Simulation summary

Experimentally, Br2 O5 Sb4 (P21/c) has a band gap of 3.4 eV (powder, UV-vis absorption edge). monoclinic Br2 O5 Sb4 (P21/c, No. 14) was studied in r2SCAN, where its r2SCAN band gap before spin-orbit correction equals 2.71 eV.